Calculated properties

Crystal  Space group  Case  experiment  Functional  Result
Ni5Al3  Cmmm, no. 65  point defect Zn_Ni (next to 4 Al and 8 Ni), on 1 of 20 sublattice sites  -  r2SCAN  lattice parameter along the a axis 6.516 angstrom; lattice constant b 7.454 angstrom; lattice parameter c 3.768 angstrom; mean distance between the dopant and its 12 nearest neighbours 2.557 angstrom; relative change in volume per atom 0.890 %
LiRaAgAs2  I-4m2, no. 119  point defect Pb_As, on 1 of 10 sublattice sites  -  r2SCAN  lattice parameter along the a axis 4.715 angstrom; lattice parameter c 10.94 angstrom; mean distance between the dopant and its 5 nearest neighbours 2.859 angstrom; relative change in volume per atom 2.480 %
Co2AlGe2  P-3m1, no. 164  -  -  r2SCAN  lattice parameter along the a axis 4.016 angstrom; lattice parameter c 4.724 angstrom; ρ 7.300 g/cm3; average nearest-neighbor distance ⟨dNN⟩ 2.375 angstrom; minimum interatomic distance 2.360 angstrom
IrB  P-6m2, no. 187  -  a = 2.815, c = 2.823 Å (WC type)  r2SCAN  lattice parameter along the a axis 3.033 angstrom; lattice parameter c 2.700 angstrom
ZrFe4P2  P42/mnm  -  -  PBEsol  lattice parameter along the a axis 6.809 angstrom; lattice parameter c 3.511 angstrom
In4GaAl3N8  Pm, no. 6  point defect Sc_In (site 2 of 4), on 1 of 8 sublattice sites  -  r2SCAN  lattice parameter along the a axis 7.870 angstrom; lattice constant b 3.304 angstrom; lattice parameter c 7.949 angstrom; mean distance between the dopant and its 4 nearest neighbours 2.108 angstrom; relative change in volume per atom -0.493 %
Zr2PdAl3  P63/mmc, no. 194  point defect Li_Pd, on 1 of 6 sublattice sites  -  r2SCAN  lattice parameter along the a axis 5.360 angstrom; lattice parameter c 8.360 angstrom; mean distance between the dopant and its 6 nearest neighbours 2.641 angstrom; relative change in volume per atom 0.320 %
ZrMo2N3  P63/mcm, no. 193  point defect Ru_Mo, on 1 of 12 sublattice sites  -  r2SCAN  lattice parameter along the a axis 5.081 angstrom; lattice parameter c 5.740 angstrom; mean distance between the dopant and its 6 nearest neighbours 2.213 angstrom; relative change in volume per atom 0.009 %
MgLaPd2  R-3m  -  -  r2SCAN  lattice parameter along the a axis 4.535 angstrom; lattice parameter c 14.67 angstrom; ρ 7.168 g/cm3; average nearest-neighbor distance ⟨dNN⟩ 2.802 angstrom; minimum interatomic distance 2.700 angstrom
SrPt4In  F-43m, no. 216  -  -  r2SCAN  lattice parameter along the a axis 7.692 angstrom
orthorhombic AgCNS  Pnnm, no. 58  -  a = 7.043, b = 11.219, c = 4.083 Å (diffraction, on the paper's own axes)  PBEsol  lattice parameter along the a axis 6.887 angstrom; lattice constant b 11.23 angstrom; lattice parameter c 4.090 angstrom
CrAg3S4  I-42m, no. 121  point defect Sb_S, on 1 of 16 sublattice sites  -  PBEsol  lattice parameter along the a axis 5.585 angstrom; lattice parameter c 10.83 angstrom; mean nearest-neighbor distance dNN of the dopant site 2.490 angstrom; relative change in volume per atom 1.524 %